{"compound": "C₁₀H₆N₂O₂", "space_group": "P-1, #2", "method": "r2SCANh", "computed bandgap [eV]": 2.62}
{"compound": "ordered CsSn₀.₅Ge₀.₅I₃", "space_group": "R3m, #160", "system": "uniaxial strain ∥ [11-20]: +2%", "method": "HSE06@PBE", "computed bandgap [eV]": 0.56, "observed": "CsSn0.5Ge0.5I3 (alloy, R3m): band gap = 1.5 eV (film, optical absorption)"}